Computed values

formula, space group, case, experimental value, theory, theoretical VBM–CBM gap [eV]
Ge8SSe5Te2, Pm, -, -, PBE0@PBE, 1.26
PtAu2Ag, "F-43m, cubic", lattice fixed to that of AgAu2In, -, PBEsol, 0.00
AlGaYN3, "Imm2, orthorhombic", lattice fixed to that of ScGaAlN3, -, PBE, 1.56
matlockite (PbFCl), P4/nmm, "-3% biaxial strain in the (100) plane, other dimensions held", "unstrained PbFCl (P4/nmm): band gap 5.2 eV (single crystal, reflection spectroscopy)", HSE06@PBE, 4.37
antifluorite potassium hexabromoplatinate(IV), -, -, -, vdW-DF-cx, 0.75
Ga2BaAs2, "P2_1/c, monoclinic", under biaxial strain of -1.2% in the (001) plane, -, PBE, 1.09
Cr3Si, Pm-3n, -, "band gap 0 eV (A15, metallic, no gap)", LDA, 0.00
Cs2ClI, R-3m, -, -, PBE, 4.25
ordered AlP0.25As0.75, "P3m1, trigonal", lattice fixed to that of Ga4PAs3, -, r2SCAN, 2.01
NaLaTi2O6, I-42m, +2.4% biaxial strain in the (001) plane, -, PBEsol, 1.93
indium monoselenide (InSe), -, free-standing 2D crystal, -, HSE06@PBE, 2.06
CdZnO2, Pmc21, +1% uniaxial strain along [100], -, PW91, 0.19